DFT-LDA predicts that a nanosheet of monoclinic In5GaSe5S (space group Cm, No. 8) (2-layer-thick film) has a calculated band gap of 1.0 eV.
GGA-PBEsol predicts that the (100) surface plane of orthorhombic Ti2SeS (space group Imm2, No. 44) (thickness t = 6.6 Å) (remark: doubtful: the gap is so narrow that the bands may be crossed or inverted) has a calculated band gap of 0.0 eV.
GGA-PBEsol gives the (100) surface plane of tetragonal SrYCoO4 (space group I4mm, No. 107) (thickness t = 3.7 Å) a calculated band gap of 0.2 eV.
GGA-PBEsol predicts that a nanosheet of Bi3SbTe6 has a calculated band gap of 0.8 eV.
HSEsol predicts that the (11-20) surface plane of trigonal InAlAs2 (space group P3m1, No. 156) (thickness t = 4.1 Å) has a calculated band gap of 2.5 eV.
BLYP gives C49 HfSi2 (space group Cmcm) a calculated band gap of 0.0 eV. In experiments on it, the band gap is 0 eV (metallic, no gap).
GGA-PBEsol gives the (111) surface plane of α-AuTi3 (space group Pm-3m, No. 221) (thickness t = 7.0 Å) a calculated band gap of 0.0 eV. Experimentally, bulk AuTi3 (A15, Pm-3n) has a band gap of 0 eV (a metal, no gap).
HSE06@PBE gives HfSnS4 (space group I-4m2) a calculated band gap of 1.7 eV.
WC gives the (100) surface plane of monoclinic HfZrO4 (space group P21, No. 4) (thickness t = 10.2 Å) a calculated band gap of 3.4 eV.
MS2 predicts that monoclinic ZrSnS2Se2 (space group Pm, No. 6) has a calculated band gap of 0.0 eV.
DFT-LDA predicts that the (101) surface plane of tetragonal Ca3Cu2O4Cl2 (space group I4/mmm, No. 139) (thickness t = 7.6 Å) has a calculated band gap of 0.0 eV. Experimentally, bulk Ca3Cu2O4Cl2 (I4/mmm) has a band gap of 1.4 eV (single crystal, 77 K, scanning tunnelling spectroscopy).
PBE0@PBE gives the (11-20) surface plane of rhombohedral NaYS2 (space group R-3m, No. 166) (thickness t = 4.0 Å) a calculated band gap of 4.9 eV. Experiment gives NaYS2 (R-3m) an optical gap of 4.01 eV (at room temperature, from photoluminescence excitation spectra, on an Eu-doped single crystal).
LAK predicts that the (110) surface plane of zinc-blende SiGe (slab thickness 17.7 Å, H-passivated) has a calculated band gap of 1.4 eV. Measurements on Si0.5Ge0.5 (alloy, amorphous) find an optical gap of 1.45 eV (film, hydrogenated a-Si,Ge:H, about 50 at.% Ge, glow discharge, Tauc plot).
HSE06@PBE gives the (11-20) surface plane of rhombohedral CsBiF6 (space group R-3, No. 148) (thickness t = 8.0 Å) a calculated band gap of 5.6 eV.
HSE06@PBE gives the (010) surface plane of orthorhombic SnSiO4 (space group Cmmm, No. 65) (thickness t = 6.5 Å) a calculated band gap of 3.2 eV.
GGA-PBE predicts that AlGa3P2As2 (space group Cm) has a calculated band gap of 1.0 eV.
PBE0@PBE predicts that a sheet of orthorhombic GeS (space group Pnma) (2 layers) has a calculated band gap of 2.7 eV. Experimentally, GeS (Pnma) has a band gap of 1.6 eV (nanostructure, 60 layers, absorption edge).
PBE0@PBE predicts that the (110) surface plane of zinc-blende GaP (space group F-43m, No. 216) (thickness t = 5.8 Å) has a calculated band gap of 1.8 eV. When bulk GaP (F-43m) is measured, the band gap is 2.35 eV (an indirect gap, at 1.3 K).
HSE06@PBE predicts that CsKNaAlH6 (space group F-43m) has a calculated band gap of 3.3 eV.
PBE+D3(BJ) predicts that a nanosheet of monoclinic PdTiMoS6 (space group Cm, No. 8) (3-layer-thick film) has a calculated band gap of 0.0 eV.
GGA-PBEsol predicts that the (100) surface of β-Ga2O3 (space group C2/m) (11.9 Å film) has a calculated band gap of 2.2 eV. In the lab, bulk Ga2O3 (β, C2/m) shows an optical gap of 4.7 eV (single crystal, (100) face, UV transmission).
HSE06@PBE gives monoclinic HfO2 a calculated band gap of 5.9 eV. In experiments on HfO2 (P21/c), the band gap is 5.8 eV (monoclinic).
HSEsol gives trigonal Pb2SnS2Se (space group P3m1, No. 156) a calculated band gap of 0.5 eV.
GGA-PBE predicts that the (010) surface of Al2GaP2As (space group Imm2) (11.7 Å film) has a calculated band gap of 1.0 eV.
HSE06@PBE gives the (10-10) surface plane of wurtzite InP (space group P63mc, No. 186) (thickness t = 10.7 Å) a calculated band gap of 1.8 eV. Experimentally, InP (P63mc) has a band gap of 1.42 eV (nanostructure, 300 K, photoluminescence).
DFT-LDA gives tetragonal Fe4Co (space group I4/m, No. 87) a calculated band gap of 0.0 eV.
PBE+D3(BJ) gives the (110) surface of zinc-blende AlAs (space group F-43m) (4.1 Å film) a calculated band gap of 1.8 eV. Experiment gives bulk AlAs (cubic, F-43m) a band gap of 2.16 eV (indirect).
HSE gives the (110) surface of ZnTe (space group F-43m) (6.6 Å film) a calculated band gap of 2.4 eV. In experiments on bulk ZnTe (F-43m), the band gap is 2.2 eV (approximate).
r2SCAN+rVV10 predicts that VTaO4 (space group Pmn21) has a calculated band gap of 0.0 eV.
vdW-DF predicts that orthorhombic PtPdSi2 (space group Pmn21, No. 31) has a calculated band gap of 0.0 eV.
HSE06@PBE gives a nanosheet of rhombohedral InGaSe2 (space group R3m, No. 160) (3-layer-thick film) a calculated band gap of 1.3 eV.
DFT-LDA predicts that tetragonal SnF2 has a calculated band gap of 3.1 eV.